Calculated properties

Task: estimate the PET-MAD-S 1.6 (machine-learned potential) result for CuAlSeS (P-4, no. 81).
Answer: lowest optical phonon at the zone centre (negative if imaginary) 53.44 cm⁻¹

Task: estimate the HSEsol result for Ga7P3As4 (R3m, no. 160).
Answer: calculated smallest direct gap 1.637 eV

Task: estimate the SCAN result for LaCrRh6 (P4/mmm).
Answer: calculated band gap 0.00 eV

Q: What does DFT (r2SCAN) give for NbMoTi2O8 (C222, no. 21) ((001) biaxial strain, ε = -4.5%)?
A: The lattice constant a is 5.246 Å, the lattice constant b is 9.351 Å, the lattice constant c is 5.787 Å, the density is 4.826 g/cm³, the mean distance to the nearest neighbour is 1.960 Å and the shortest distance from Nb to its first shell of neighbours is 1.949 Å.

Task: estimate the DFT (PBEsol) result for Pt2Co5Ni3 (P3m1, no. 156) (5 GPa).
Answer: volume 11.4 Å³/atom

Q: What does PBEsol+SOC give for Mn2O3 (R-3, no. 148)?
A: The net moment is 0.00 μB/atom.

Q: What does r²SCAN+D3(BJ)-ATM give for Lu6Se5 (C2/m, no. 12) ((001) biaxial strain, ε = +0.8%)?
A: The density of states within about 0.4 eV of the Fermi level is 0.530 states/eV per atom.

Q: What does DFT (r2SCAN) give for Cd4Pd2GaAl (P-6m2, no. 187) ((0001) biaxial strain, ε = -1.2%)?
A: The volume is 18.2 Å³/atom.

Q: What does DFT (PBEsol) give for VMn2 (I4/mmm, no. 139)?
A: The density of states within about 0.2 eV of the Fermi level is 1.135 states/eV per atom and the mean Fermi velocity is 3.171 10⁵ m/s.

Task: estimate the PET-OMat-S (machine-learned potential) result for CdAu5P (P4/mmm, no. 123).
Answer: shear modulus (Hill average) 13.05 GPa, Young's modulus (Hill average) 37.60 GPa, elastic constant C11 126.3 GPa, elastic constant C12 96.49 GPa, elastic constant C13 94.77 GPa and elastic constant C33 132.0 GPa

Task: estimate the PET-OMAD-S (machine-learned potential) result for 6H-SiC (P63mc starting geometry (form 1)).
Answer: energy relative to the R3m structure -1.24 meV/atom

Task: estimate the mTASK result for double perovskite Ca3WO6 (4.5 GPa).
Answer: calculated smallest direct gap 4.631 eV

As measured, VNi2 (Immm) has a volume of 11.57 Å³/atom (diffraction).
Task: estimate the PET-OMAD-S (machine-learned potential) result for Pt2Mo-type VNi2 (Immm, no. 71).
Answer: volume 11.0 Å³/atom

Task: estimate the GFN1-xTB (tight binding) result for TiSnPt2S8 (C2/m, no. 12) (+0.8% strain applied along the [001] axis).
Answer: hole mass (harmonic mean over directions) 0.684 m_e, energy relative to the unstrained cell 0.165 meV/atom and uniaxial stress, positive in tension 0.358 GPa

Task: estimate the DFT (PBEsol) result for Cs2TeI6 (Fm-3m).
Answer: bulk modulus 12 GPa

Q: What does hybrid DFT (HSE06) give for FeRh2Al3 (P4/mmm, no. 123) (remark: without LO-TO splitting)?
A: The top optical phonon is 422 cm-1.

Task: estimate the revTPSS result for Nb6PdPt (Pm-3, no. 200).
Answer: volume 17.2 Å³/atom

Task: estimate the MACE-MPA-0+D3(BJ) (machine-learned potential) result for Ag4HgGe2O7 (Cc, no. 9) (remark: without LO-TO splitting).
Answer: top optical phonon 679 cm-1

Q: What does r²SCAN+rVV10 give for AuNi8CuSn2 (P3m1, no. 156)?
A: The energy of formation is 0.02 eV/atom.

Task: estimate the BEEF-vdW result for HgZnSSe (P6_3mc, no. 186) (remark: doubtful: the gap is so narrow that the bands may be inverted).
Answer: hole mass (harmonic mean over directions) 0.079 m_e

Q: What does DFT (r2SCAN) give for Sr2AgSb (Fm-3m)?
A: The density is 5.366 g/cm³, the mean distance to the nearest neighbour is 3.439 Å, the lattice constant a is 7.943 Å and the mean distance from the Ag site to its 8 nearest neighbours is 3.439 Å.

Q: What does rVV10 give for C6H18B3Cl6N3Ge3 (R3c, no. 161)?
A: The elastic constant C33 is 17.06 GPa, the elastic constant C44 is 4.63 GPa and the Poisson's ratio (Hill average) is 0.299.

Task: estimate the HSE06+D3 result for C5H7F2N5 (Pnma, no. 62).
Answer: volume 9.0 Å³/atom

Q: What does DFT (r2SCAN) give for Ba4CrCuF12 (C2/m, no. 12)?
A: The net moment is 0.17 μB/atom.

Task: estimate the DFT (LDA) result for NaMnAs (P4/nmm, no. 129) (remark: not the ground state).
Answer: net moment 0.56 μB/atom

Q: What does SG4 give for Zn4O3Te (I-42m)?
A: The elastic constant C44 is 40.51 GPa, the Poisson's ratio (Hill average) is 0.377, the longitudinal speed of sound in a polycrystal is 4.741 km/s, the transverse speed of sound in a polycrystal is 2.108 km/s and the elastic Debye temperature is 288.9 K.

Task: estimate the r²SCAN+SOC result for LaPtPb2Si (I4mm, no. 107).
Answer: calculated band gap 0.00 eV

Task: estimate the r²SCAN+D3(BJ)-ATM result for Li10Zn4O9 (P42/nmc) (+1% biaxial strain in the (001) plane).
Answer: calculated smallest direct gap 2.932 eV

Task: estimate the PET-OMAD-S (machine-learned potential) result for Si2GeSn (Pmm2, no. 25) ((001) biaxial strain, ε = +3%).
Answer: energy relative to the unstrained cell 12.74 meV/atom and mean in-plane stress, positive in tension 2.756 GPa

Task: estimate the optPBE-vdW result for TiBi2ScO6 (R3, no. 146).
Answer: volume 13.3 Å³/atom

Q: What does DFT (LDA) give for Mg2CdI6 (C2/m, no. 12)?
A: The calculated band gap is 2.53 eV.

Q: What does SevenNet-0 (machine-learned potential) give for WZnGa2 (I-4m2, no. 119) (remark: without LO-TO splitting)?
A: The top optical phonon is 197 cm-1.